DFT results

We ran r2SCAN on Ba2MgOsO6 in Fm-3m and found that its maximum local magnetic moment is 0.89 μB, its spontaneous magnetization is 0.18 T, its absolute spin polarisation at the Fermi level is 100 % and its ferromagnetic stabilization energy relative to the lowest competing magnetic order is 18 meV per magnetic atom.

When Mn₂Fe₃Al₄ in I4/mmm is calculated with r2SCAN, the maximum local magnetic moment is 2.93 μB, the spontaneous magnetization is 0.00 T, the absolute spin polarisation at the Fermi level is 0.00 % and the ferromagnetic stabilization energy relative to the lowest competing magnetic order is -93 meV per magnetic atom.

When Mg₈FeIn₇F₄₀ in C2 is calculated with r2SCAN (remark: the magnetic order is undecided), the maximum local magnetic moment is 3.97 μB, the spontaneous magnetization is 0.08 T and the ferromagnetic stabilization energy relative to the lowest competing magnetic order is 0.0 meV per magnetic atom.

We ran r2SCAN on TaMo₂O₆ in P4₂/mnm and found that its maximum local magnetic moment is 1.00 μB, its spontaneous magnetization is 0.00 T and its ferromagnetic stabilization energy relative to the lowest competing magnetic order is -71 meV per magnetic atom.

When MnPd3Te8 in C2/m is calculated with r2SCAN+rVV10 (remark: the magnetic order is undecided), the maximum local magnetic moment is 3.72 μB, the spontaneous magnetization is 0.00 T, the absolute spin polarisation at the Fermi level is 0.00 % and the ferromagnetic stabilization energy relative to the lowest competing magnetic order is -2 meV per magnetic atom.

We ran r2SCAN+U on AgFe₂Mo₃O₁₂ in P1̄ and found that its maximum local magnetic moment is 4.01 μB, its spontaneous magnetization is 0.00 T and its ferromagnetic stabilization energy relative to the lowest competing magnetic order is -3 meV per magnetic atom. When AgFe2Mo3O12 (P-1) is measured, the ordered moment is 4.62 μB (triclinic, alpha-NaFe2(MoO4)3 type, for Fe, 5 K, neutron powder diffraction).

When Ni₄FeS₄ in I4̄2m is calculated with r2SCAN, the maximum local magnetic moment is 2.57 μB, the spontaneous magnetization is 0.00 T, the absolute spin polarisation at the Fermi level is 73 % and the ferromagnetic stabilization energy relative to the lowest competing magnetic order is 18 meV per magnetic atom.

We ran r2SCAN on β-Ti3Au in Pm-3n (remark: the magnetic order is undecided) and found that its maximum local magnetic moment is 0.29 μB, its spontaneous magnetization is 0.00 T, its absolute spin polarisation at the Fermi level is 0.00 % and its ferromagnetic stabilization energy relative to the lowest competing magnetic order is -5 meV per magnetic atom.

We ran r2SCAN+rVV10 on patronite VS₄ in C2/c and found that its maximum local magnetic moment is 0.96 μB, its spontaneous magnetization is 0.00 T and its ferromagnetic stabilization energy relative to the lowest competing magnetic order is -117 meV per magnetic atom.

We ran HSE06+D3 on VSCl in C2/m (remark: the magnetic order is undecided) and found that its maximum local magnetic moment is 1.74 μB, its spontaneous magnetization is 0.41 T and its ferromagnetic stabilization energy relative to the lowest competing magnetic order is 1 meV per magnetic atom.

When Sc₂FeAl₈ in P4/mmm is calculated with r2SCAN, the maximum local magnetic moment is 1.54 μB, the spontaneous magnetization is 0.00 T, the absolute spin polarisation at the Fermi level is 0.00 % and the ferromagnetic stabilization energy relative to the lowest competing magnetic order is -92 meV per magnetic atom.

We ran r2SCAN on LiBaCa₂ in P4mm (remark: the magnetic order is undecided) and found that its maximum local magnetic moment is 0.06 μB, its spontaneous magnetization is 0.02 T and its absolute spin polarisation at the Fermi level is 3 %.

When Mg2V4O9 in C2/c is calculated with r2SCAN, the maximum local magnetic moment is 1.19 μB, the spontaneous magnetization is 0.47 T, the absolute spin polarisation at the Fermi level is 100 % and the ferromagnetic stabilization energy relative to the lowest competing magnetic order is 19 meV per magnetic atom.

We ran r2SCAN on MnZn₁₃ in C2/m and found that its maximum local magnetic moment is 4.06 μB, its spontaneous magnetization is 0.00 T, its absolute spin polarisation at the Fermi level is 0.00 % and its ferromagnetic stabilization energy relative to the lowest competing magnetic order is -39.7 meV per magnetic atom.

When ScW₁₂Mo₁₁O₄₈ in Cmmm is calculated with r2SCAN+U, the maximum local magnetic moment is 1.74 μB, the spontaneous magnetization is 0.62 T and the ferromagnetic stabilization energy relative to the lowest competing magnetic order is 3 meV per magnetic atom.

When Li₅FePd₆ in Immm is calculated with r2SCAN (remark: the magnetic order is undecided), the maximum local magnetic moment is 3.49 μB, the spontaneous magnetization is 0.30 T, the absolute spin polarisation at the Fermi level is 38 % and the ferromagnetic stabilization energy relative to the lowest competing magnetic order is 2 meV per magnetic atom.

We ran r2SCAN+rVV10 on Ag₃Sb₄Te₈ in P2/m and found that its maximum local magnetic moment is 0.15 μB, its spontaneous magnetization is 0.00 T and its absolute spin polarisation at the Fermi level is 31 %.

We ran r2SCAN on Ti₅Fe₃ in Im3̄m and found that its maximum local magnetic moment is 2.09 μB, its spontaneous magnetization is 0.13 T and its absolute spin polarisation at the Fermi level is 36 %.

When Ti₅Ga₃O in P6₃/mcm is calculated with r2SCAN (remark: the magnetic order is undecided), the maximum local magnetic moment is 0.34 μB, the spontaneous magnetization is 0.00 T, the absolute spin polarisation at the Fermi level is 0.00 % and the ferromagnetic stabilization energy relative to the lowest competing magnetic order is -3 meV per magnetic atom.

We ran r2SCAN+rVV10 on K2MnS2 in Ibam and found that its maximum local magnetic moment is 4.03 μB, its spontaneous magnetization is 0.00 T and its ferromagnetic stabilization energy relative to the lowest competing magnetic order is -215 meV per magnetic atom. When it is measured, the ordered moment is 2.279 μB (orthorhombic K2MnS2 type, single crystal, for Mn, 4 K, single-crystal neutron diffraction).

When Gd₁₅Cu₁₆VO₄₈ in R3 is calculated with HSE06 (remark: the magnetic order is undecided), the maximum local magnetic moment is 6.89 μB and the spontaneous magnetization is 0.07 T.

We ran r2SCAN on hexagonal MnPtGa in P6₃/mmc and found that its maximum local magnetic moment is 4.03 μB, its spontaneous magnetization is 1.05 T, its absolute spin polarisation at the Fermi level is 2 % and its ferromagnetic stabilization energy relative to the lowest competing magnetic order is 8 meV per magnetic atom. Experiment gives it a saturation moment per atom of 1.05 μB (Ni2In type, powder, magnetometry).

We ran HSE06 on Nd₈YCr₇O₂₄ in P1̄ (remark: 4f moments left out) and found that its maximum local magnetic moment is 2.44 μB, its spontaneous magnetization is 0.07 T and its ferromagnetic stabilization energy relative to the lowest competing magnetic order is -32 meV per magnetic atom.

We ran r2SCAN on Sc₂Fe₃Au in R3̄m and found that its maximum local magnetic moment is 2.70 μB, its spontaneous magnetization is 0.73 T, its absolute spin polarisation at the Fermi level is 48 % and its ferromagnetic stabilization energy relative to the lowest competing magnetic order is 17 meV per magnetic atom.

When TlSr₂La₂Ni₂O₉ in Fmm2 is calculated with r2SCAN, the maximum local magnetic moment is 1.25 μB, the spontaneous magnetization is 0.00 T, the absolute spin polarisation at the Fermi level is 0.00 % and the ferromagnetic stabilization energy relative to the lowest competing magnetic order is -7 meV per magnetic atom.

We ran r2SCAN on Sc₆CuAl₃ in P2₁/m (remark: the magnetic order is undecided) and found that its maximum local magnetic moment is 0.24 μB, its spontaneous magnetization is 0.06 T, its absolute spin polarisation at the Fermi level is 10 % and its ferromagnetic stabilization energy relative to the lowest competing magnetic order is 0.0 meV per magnetic atom.

When Tl₂MnGeTe₄ in I4̄2m is calculated with r2SCAN, the maximum local magnetic moment is 4.39 μB, the spontaneous magnetization is 0.00 T and the ferromagnetic stabilization energy relative to the lowest competing magnetic order is -17 meV per magnetic atom.

When Sr₃InO in Pm3̄m is calculated with r2SCAN (remark: the magnetic order is undecided), the maximum local magnetic moment is 0.28 μB, the spontaneous magnetization is 0.06 T, the absolute spin polarisation at the Fermi level is 52 % and the ferromagnetic stabilization energy relative to the lowest competing magnetic order is 0.0 meV per magnetic atom.

When Ni₃TeO₆ in R3 is calculated with r2SCAN (remark: the magnetic order is undecided), the maximum local magnetic moment is 1.63 μB, the spontaneous magnetization is 0.00 T and the ferromagnetic stabilization energy relative to the lowest competing magnetic order is -18 meV per magnetic atom. Experimentally, it has an ordered moment of 1.93 μB (for Ni, 1.5 K, neutron powder diffraction).

We ran r2SCAN on Sc₄CP₂ in Pbam (remark: the magnetic order is undecided) and found that its maximum local magnetic moment is 0.16 μB, its spontaneous magnetization is 0.11 T and its absolute spin polarisation at the Fermi level is 3 %.

We ran r2SCAN on LiBa2OsO6 in Fm-3m and found that its maximum local magnetic moment is 0.44 μB, its spontaneous magnetization is 0.09 T, its absolute spin polarisation at the Fermi level is 93 % and its ferromagnetic stabilization energy relative to the lowest competing magnetic order is 12 meV per magnetic atom.

We ran r2SCAN on HoTiGe in P4/nmm (remark: 4f moments left out) and found that its maximum local magnetic moment is 0.73 μB, its spontaneous magnetization is 0.09 T, its absolute spin polarisation at the Fermi level is 32 % and its ferromagnetic stabilization energy relative to the lowest competing magnetic order is 30 meV per magnetic atom. Measurements on it find an ordered moment of 10 μB (for Ho, 2 K, neutron powder diffraction).